Calculated properties

| crystal | symmetry | case | method | remark | result | lab value |
|---|---|---|---|---|---|---|
| KF (potassium fluoride) | P6<sub>3</sub>/mmc | - | r2SCAN | - | ρ 2.58 g/cm3; E<sub>compound</sub> − E<sub>competing</sub> phases 28 meV atom⁻¹; E<sub>coh</sub> 3.77 eV per atom | KF (Fm-3m): cohesive energy 3.812 eV per atom; KF (NaCl type, Fm-3m): density 2.48 g/cm³ (293 K) |
| ordered Mg<sub>0.2</sub>Zn<sub>0.8</sub>S | I-4 | wavelength: 248, thickness: 2000, diameter: 50, bias: 3, gap: HSE06, bands: semilocal | HSE06, without spin-orbit coupling | - | calculated energy gap of the photodiode's absorbing layer 3.59 eV | - |
| Os1 S2 Si2 | P2<sub>1</sub>/c | - | r2SCAN | - | incompressibility 152 GPa | - |
| HfNb2Cu | P42/mmc | - | r2SCAN | - | incompressibility 157 GPa | - |
| V2SiAs | P-6m2 | - | PBEsol | - | mean atomic volume 14 Å³ per atom | - |
| Br3 Ca1 Cl2 Li1 | P2<sub>1</sub> | - | HSEsol | - | calculated smallest valence-to-conduction band separation at the same k-point 2.77 eV; calculated band gap with SOC 2.74 eV; ρ 2.89 g/cm3; E<sub>compound</sub> − E<sub>competing</sub> phases 53 meV atom⁻¹ | - |
| Ta2Fe3Co | P63/mmc | - | r2SCAN | - | mean atomic volume 13 Å³ per atom | - |
| Rb<sub>2</sub>PbF<sub>6</sub> (rubidium hexafluoroplumbate(IV)) | P-3m1 | - | r2SCAN0 | - | heat of formation -2.7 eV per atom | - |
| CrNbO<sub>4</sub> (chromium orthoniobate) | Pbcn | (001) facet | r2SCAN+U | - | surface energy 1.2 J m⁻² | - |
| CaNi2O4 | Pbcm | - | r2SCAN | - | magnetic moment 0.0 μ_B/atom | - |
| Mn1 N2 Nd2 | I4/mmm | - | SCAN | 4f moments left out | highest magnetic moment on any atom 3.09 Bohr magnetons; saturation magnetisation μ_0M_s 0.00 T; unsigned degree of spin polarisation at E<sub>F</sub> 0.00 %; ferromagnetic stabilization energy relative to the lowest competing magnetic order -23 meV per magnetic atom | - |
| Nd<sub>2</sub>WO<sub>6</sub> (neodymium oxytungstate) | C2/c | - | r2SCAN+U | - | mean atomic volume 14 Å³ per atom | volume 13.86 Å³/atom (diffraction) |
| Au3 Cl1 Rb4 | Im-3m | - | r2SCAN | - | magnetic moment 0.0 μ_B/atom | - |
| Al1 Co1 Si1 | F-43m | - | r2SCAN | - | magnetic moment 0.0 μ_B/atom | - |
| Br4 Cl2 Fe4 O10 Pb1 Sr6 | P-4m2 | - | r2SCANh | - | calculated band gap with SOC 2.38 eV; ρ 4.83 g/cm3; E<sub>compound</sub> − E<sub>competing</sub> phases 48 meV atom⁻¹ | - |
| Co2 Fe3 Ni1 Si2 | P-4m2 | - | r2SCAN | - | highest magnetic moment on any atom 2.98 Bohr magnetons; saturation magnetisation μ_0M_s 1.50 T; unsigned degree of spin polarisation at E<sub>F</sub> 32 %; ferromagnetic stabilization energy relative to the lowest competing magnetic order 49 meV per magnetic atom | - |
| BaSrHgSn | Amm2 | - | r2SCAN | - | shear modulus μ 12 GPa; E 31 GPa | - |
| O9 Sm2 Zr3 | C2 | - | r2SCAN | - | ρ 6.54 g/cm3; E<sub>compound</sub> − E<sub>competing</sub> phases 54 meV atom⁻¹ | - |
| TiV4C | I4/mmm | - | PBEsol | - | mean atomic volume 12 Å³ per atom | - |
| CuPd4O5 | Ama2 | - | r2SCAN+U | - | incompressibility 178 GPa | - |
| In1 Sb1 Zr6 | Pm-3 | (211) facet | r2SCAN | - | work function 3.6 eV | - |
| Ni2BeAl | Fm-3m | - | r2SCAN | - | ρ 6.15 g/cm3; E<sub>compound</sub> − E<sub>competing</sub> phases 61 meV atom⁻¹; E<sub>coh</sub> 4.68 eV per atom; density of states at the Fermi energy 0.51 per eV per atom | - |
| alpha-arsenic monosulfide | - | temperature: 600, bands: hse06, doping: 21 | r2SCAN's bands fitted to HSE06's (with spin-orbit coupling) | - | band gap (+) or band overlap (−) of the band structure used, in HSE06 with SOC 2.25 eV | - |
| Hf3 Ni3 Sc1 Te8 Tl1 | Cm | temperature: 300 | Boltzmann equation in the hybrid HSE06 | - | Tr(κ<sub>ph</sub>)/3 at 300 K at the HSE06 level 0.68 W/m-K; κ<sub>L</sub> along the lowest-κ direction at 300 K (HSE06, BTE) 0.09 W/m-K; lattice thermal conductivity anisotropy ratio κ<sub>max</sub>/κ<sub>min</sub> at 300 K (BTE, HSE06) 11.40; mean relative phonon linewidth at 300 K (BTE, HSE06) 2.35 %; coherence (tunnelling) conductivity normalised to total κ<sub>L</sub> at 300 K (HSE06 + BTE) 14.41 % | - |